{"formula": "B3 zinc monoxide", "case": "ε_[110] = -2.4%, uniaxial", "measured": "unstrained ZnO (P63mc): highest zone-centre phonon = 551.7 cm⁻¹ (single crystal, 10 K, inelastic neutron scattering)", "xc": "optB86b-vdW", "remark": "without LO-TO splitting", "highest zone-center phonon frequency [cm-1]": 395}
{"formula": "C1 N2 Ta5 Zr1", "sg": "P3m1", "xc": "DFT-PBEsol", "remark": "without LO-TO splitting", "highest zone-center phonon frequency [cm-1]": 659}
{"formula": "zinc-blende boron monophosphide", "case": "ε_[110] = +2%, uniaxial", "measured": "unstrained BP (zinc blende, F-43m): highest zone-centre phonon = 794 cm⁻¹ (300 K, Raman scattering)", "xc": "BLYP", "remark": "without LO-TO splitting", "highest zone-center phonon frequency [cm-1]": 774}
{"formula": "As4 Be1 Ge2 Zn1", "sg": "I-4", "xc": "PET-OMat-S (machine-learned potential)", "remark": "without LO-TO splitting", "highest zone-center phonon frequency [cm-1]": 501}